Calculated properties

orthorhombic YMgAlSiO6 in Ibca, orthorhombic by DFT-r2SCAN → formation energy -3.34 eV/atom
rhombohedral AcO(10-11) surface in R-3m, rhombohedral by r²SCAN+rVV10 → surface energy 0.71 J/m2
hexagonal HfWC2(10-10) surface in P63/mmc, hexagonal by DFT-r2SCAN → surface energy 2.98 J/m2
orthorhombic Li2Nd2Ge3 in Cmcm, orthorhombic by DFT-r2SCAN → volume 20.6 Å³/atom; vs experiment: volume 20.30 Å³/atom (200 K, diffraction)
K4Cu2Te2S in I-42m, (211) surface by DFT-r2SCAN (remark: perhaps lowered by a distortion) → surface energy 0.14 J/m2
triclinic Nb4O7 in P-1, triclinic by DFT-r2SCAN → volume 14.5 Å³/atom
Ruddlesden-Popper Ca3Ti2O7 by DFT-HSE06 → volume 11.8 Å³/atom
monoclinic Li3Sb2(PO4)3 in P21/c, monoclinic by DFT-r2SCAN → shear modulus 30 GPa, Young's modulus 73 GPa
PrRhGe2 in Cmcm, (111) surface by DFT-r2SCAN → adsorption energy of whole CH4 in r2SCAN -0.21 eV
monoclinic lutetium tritelluride (LuTe3) in P21, monoclinic by r²SCAN+rVV10 → density 6.94 g/cm³, energy above competing phases 109 meV/atom, cohesive energy 3.88 eV/atom, states at Fermi level 0.39 per eV per atom
orthorhombic La3SbN in Cmcm, orthorhombic by DFT-r2SCAN → net magnetic moment 0.00 μB/atom
monoclinic Lu5Bi3S12 in P21/m, monoclinic by r²SCAN+rVV10 → bulk modulus 37 GPa
trigonal BaPb2F6 in P-3m1, trigonal by r²SCAN+U → shear modulus 24 GPa, Young's modulus 65 GPa
orthorhombic CsZr12Ge12Sb8Te4 in Fmmm, orthorhombic by r²SCAN+rVV10 → net magnetic moment 0.00 μB/atom
hexagonal La6Ga2Ge(10-10) surface in P-62m, hexagonal by DFT-r2SCAN → surface energy 0.82 J/m2
orthorhombic CdV2O5 in Cmcm, orthorhombic by DFT-r2SCAN → mean surface energy of the equilibrium shape 0.77 J/m², share of the equilibrium shape on its main form of face 45 %, flatness of the equilibrium shape 1.07, elongation of the equilibrium shape 1.03, sphericity of the equilibrium shape 0.90, formation energy of a 5 nm particle -2.204 eV per atom
monoclinic Ba12Mg2ZrAs8Te4 in P2, monoclinic by r²SCAN+rVV10 → bulk modulus 37 GPa
orthorhombic Zr2Re7N14 in C2221, orthorhombic, neutral N monovacancy by DFT-r2SCAN → change of the net moment by a vacancy 0.89 μB
trigonal Mn9Ga8S20 in P3m1, trigonal by DFT-HSE06 → theoretical band gap 1.30 eV
tetragonal Li3CuO3 in P42/mnm, tetragonal by r²SCAN+rVV10 → formation energy -1.34 eV/atom
RbCr3O5 in P21/m by DFT-r2SCAN → bulk modulus 116 GPa
orthorhombic Y2TeO6 in P212121, orthorhombic by DFT-HSE06 → theoretical band gap 5.40 eV
tetragonal Ni3Ga3Al in I41/acd, tetragonal by DFT-HSE06 → theoretical band gap 0.00 eV
orthorhombic W3Al5B in Cmcm, orthorhombic by DFT-r2SCAN → volume 13.9 Å³/atom